| crystal | space group | system | theory | remark | cell volume per atom [Å³ per atom] | measured |
|---|---|---|---|---|---|---|
| Co6LaSn4Y | P6/mmm | - | PET-OMat-S (machine-learned potential) | - | 17.9 | - |
| B1 zinc oxide | - | - | PBE+D3(BJ) | - | 10.0 | ZnO (P63mc): volume = 11.90 Å³/atom (293 K, diffraction) |
| H4InRb | I-4m2 | - | MACE-MPA-0+D3(BJ) (machine-learned potential) | - | 18.1 | - |
| CdMnTe2 | R3m | - | PET-OMat-S (machine-learned potential) | not the ground state | 34.1 | - |
| hexagonal sodium antimonide | P6_3/mmc | - | SevenNet-l3i5 (machine-learned potential) | - | 29.9 | volume = 29.48 Å³/atom (diffraction) |
| Li2AgVO4 | Pmn21 | - | PBE+U | - | 12.5 | - |
| La2O6PbZr | R-3 | - | DFT-PBEsol | - | 16.1 | - |
| Cr8O13Tl | R-3 | - | PBE+U | - | 11.4 | - |
| chalcopyrite As2BeSi | - | - | CHGNet 0.3.0 (machine-learned potential) | - | 19.4 | - |
| Cu2Pt | C2/m | - | MACE-MPA-0 (machine-learned potential) | - | 13.3 | - |
| Mg2O5Zn3 | Imm2 | -3% uniaxial strain parallel to [100] | rigid-ion Morse (force field) | - | 11.7 | - |
| Cd2SSe | P-6m2 | - | DFT-PBEsol | - | 21.4 | - |
| Eu5Ga7Zn2 | Cmcm | - | PBE+U | - | 24.1 | - |
| CsRb2VF7 | P4/mbm | - | PBE+U | - | 19.5 | - |
| WVS3Se | P3m1 | -0.8% biaxial strain in the (0001) plane | PBE+D3(BJ) | - | 17.4 | - |
| FeMn6Ni7 | P4/mmm | (001)-plane biaxial strain: -3% | DFT-PBE | - | 12.3 | - |
| CoSb6Te2 | P-62m | - | DFT-PBEsol | - | 25.6 | - |
| Pb5STe4 | I4/mmm | 4 GPa | GFN1-xTB (tight binding) | - | 27.6 | - |
| C2NbTa | R-3m | -1.5% uniaxial strain parallel to [1-100] | PET-OMAD-S (machine-learned potential) | - | 10.9 | - |
| BN3ScY | Imm2 | - | DFT-PBEsol | - | 11.6 | - |
| PdAu3 | C2/m | +1.6% biaxial strain in the (100) plane | DFT-PBE | - | 17.5 | - |
| iron selenide | P4/nmm | +3% uniaxial strain parallel to [110] | rev-vdW-DF2 | doubtful | 18.4 | unstrained FeSe (P4/nmm): volume = 19.66 Å³/atom (295 K, diffraction) |
| AlB5Sb6 | P3m1 | - | PET-OMAD-S (machine-learned potential) | - | 19.4 | - |
| Ge2Hf3 | P4/mbm | - | DFT-PBEsol | - | 18.3 | - |